At the r²SCAN+SOC level, trigonal TaNb₆WC₄ [P3m1] (ε_biax = +1% in the (0001) plane) shows a density of states within about 0.4 eV of the Fermi energy of 0.384 states/eV per atom.
According to DFT-PBEsol, cubic Pb₂FeNbO₆ [Fm3̄m] (+0.8% uniaxial strain parallel to [110]) (remark: not the ground state) has a net magnetic moment μ of 0.48 μB per atom.
According to SevenNet-l3i5 (machine-learned potential), rhombohedral Ti₂Se₃ [R3̄m] (remark: doubtful: it includes the strain energy of another functional's geometry) has a ΔHf of -1.10 eV atom⁻¹.
At the DFT-PBEsol level, trigonal Au₇Ag₂ [P3̄1m] shows a density of states within about 0.2 eV of the Fermi energy of 0.254 states/eV per atom.
According to DFT-r2SCAN, trigonal CsHgGaF₆ [P312] (under +3% shear between [112̄0] and [11̄00]) has a theoretical minimum vertical band gap of 3.759 eV.
At the HISS+SOC level, hexagonal InBi [P6̄m2] shows a theoretical bandgap energy of 0.00 eV.
At the DFT-HSE06 level, rhombohedral Co₂CrGaO₆ [R3] shows a photon energy at which the absorption coefficient reaches 10 μm⁻¹ of 2.972 eV, a reflectance at 589 nm of 29.82 %, a 589 nm refractive index of 3.406, an extinction coefficient at 589 nm of 0.000, a 193 nm refractive index of 2.056 and an extinction coefficient at 193 nm of 1.242.
According to DFT-r2SCAN, In6N4PAs [P3m1] (at 2 GPa) has a unit cell dimension a of 3.715 Å, a lattice parameter c of 18.69 Å, a density ρ of 6.326 g/cm^3, a mean nearest-neighbour (NN) spacing of 2.223 Å, a shortest N–neighbor distance in the first coordination shell of 2.143 Å and a longest N–X distance (X = first-shell neighbor) of 2.231 Å.
At the rVV10 level, triclinic C₈H₁₄O₄ [P1] (remark: doubtful) shows an orientationally averaged effective hole mass (harmonic average) of 4.894 mₑ.
At the PBEsol+D3(BJ) level, CaAg2 [P6/mmm] (remark: doubtful: it relaxed to a cell whose proportions differ from the given one's by over 8%) shows an elastic Debye temperature θD of 234.2 K.
At the DFT-r2SCAN level, tetragonal Ta₃Nb₄Fe [P4/mmm] (AFM stacking of FM (001) layers) shows a theoretical bandgap energy of 0.00 eV.
According to DFT-r2SCAN, tetragonal Ni₅FeCo₄ [P4/mmm] (using the Mn₅FeCo₄ cell parameters) has a theoretical bandgap energy of 0.00 eV.
At the BEEF-vdW level, hexagonal WGe₂ [P6₂22] shows an atomic volume of 15.5 Å³ per atom.
According to r²SCANh, tetragonal ordered Cd₀.₄Hg₀.₆Te [I4̄m2] has a theoretical minimum vertical band gap of 0.434 eV.
According to SCAN, cubic NbCo₂Sb [Fm3̄m] has an atomic volume of 14.7 Å³ per atom.
As measured, unstrained Nb5Se4 (I4/m) has a band gap of 0 eV (a metal, no gap). According to GFN1-xTB (tight binding), Nb5Se4 [I4/m] (-1.5% uniaxial strain along [100]) has a theoretical bandgap energy of 0.00 eV.
According to sX-LDA, triclinic C₂₃H₁₁F₅O₂S₂ [P1̄] has a theoretical minimum vertical band gap of 1.812 eV.
Experimentally, NaFeO2 (β, Pna21) has an ordered moment of 4.2 μB (for Fe, 290 K). According to DFT-r2SCAN, α-NaFeO₂ [R3̄m] (remark: not the ground state) has a highest spin moment of any atom of 4.119 Bohr magnetons.
According to DFT-PBEsol, cubic V₃Zn [Pm3̄m] has a density of states within about 0.2 eV of the Fermi energy of 1.554 states/eV per atom, a mean Fermi velocity ⟨vF⟩ of 2.448 10⁵ m/s, a spin polarization around the Fermi energy of -2.05 % and a highest spin moment of any atom of 0.088 Bohr magnetons.
At the PET-OMat-S (machine-learned potential) level, tetragonal La₂Pt₄GaAl₃ [P4̄m2] (remark: without LO-TO splitting) shows a highest Γ-point phonon frequency of 337 cm-1.
At the DFT-HSE06 level, rhombohedral B₅PAs₃Sb [R3m] (ε_biax = +1% in the (101̄0) plane) shows a unit cell dimension a of 3.409 Å, a lattice parameter c of 42.21 Å, a density ρ of 5.029 g/cm^3, a mean nearest-neighbour (NN) spacing of 2.059 Å, a shortest As–neighbor distance in the first coordination shell of 2.053 Å and a longest As–X distance (X = first-shell neighbor) of 2.099 Å.
At the r²SCAN+rVV10 level, tetragonal Sc₂Bi₂TeSe [P4mm] shows a density of states within about 0.2 eV of the Fermi energy of 0.125 states/eV per atom.
According to HSE06+D3, triclinic HgGaBr₄ [P1̄] has an atomic volume of 33.9 Å³ per atom.
At the DFT-r2SCAN level, B2 UAs shows a density of states within about 0.2 eV of the Fermi energy of 0.627 states/eV per atom, a mean Fermi velocity ⟨vF⟩ of 1.647 10⁵ m/s, a spin polarization around the Fermi energy of 90.29 %, an isotropic shear modulus μ (Hill approximation) of 37.96 GPa, an isotropic Young's modulus in the Voigt–Reuss–Hill (VRH) scheme of 101.3 GPa and an elastic stiffness constant C11 of 189.6 GPa.
According to DFT-HSE06, orthorhombic CaNiSi₂ [Cmcm] has a bulk modulus B0 of 101 GPa.
At the PBEsol+DMFT level, tetragonal VGeO₄ [I4₁md] shows a theoretical bandgap energy of 0.81 eV.
At the DFT-PBEsol level, InGa3Al3As7 [R3m] shows an elastic stiffness constant C33 of 136.7 GPa, an elastic stiffness constant C44 of 33.65 GPa, a polycrystalline Poisson's ratio ν (Hill average) of 0.262, an empirical-model Hv of 5.792 GPa, a polycrystalline longitudinal sound velocity of 5.037 km s⁻¹ and a vt (polycrystal) of 2.859 km s⁻¹.
According to MACE-MPA-0 (machine-learned potential), Pt4NiHg [P4/mmm] has an elastic stiffness constant C44 of 56.98 GPa, a polycrystalline Poisson's ratio ν (Hill average) of 0.387, a polycrystalline longitudinal sound velocity of 3.844 km s⁻¹, a vt (polycrystal) of 1.650 km s⁻¹ and an elastic Debye temperature θD of 221.5 K.
According to MACE-MPA-0 (machine-learned potential), tetragonal ZrPd₅Zn [P4/mmm] has a lowest optical phonon frequency at Γ (imaginary shown as negative) of 93.89 cm-1.
According to Stillinger-Weber (force field), rhombohedral HgCd₃Se₂Te₂ [R3m] has an elastic stiffness constant C44 of 20.34 GPa, a polycrystalline Poisson's ratio ν (Hill average) of 0.296, a polycrystalline longitudinal sound velocity of 3.457 km s⁻¹, a vt (polycrystal) of 1.860 km s⁻¹ and an elastic Debye temperature θD of 197.4 K.
At the DFT-r2SCAN level, Nb3PdO8 [Cm] (on the lattice of Nb3NiO8) shows a mean nearest-neighbour (NN) spacing of 1.909 Å and an average of the 6 shortest interatomic distances from the Pd site of 2.211 Å.
At the SOGGA level, cubic Cu₃SbS₄ [P4̄3m] shows a density of states within about 0.2 eV of the Fermi energy of 0.238 states/eV per atom.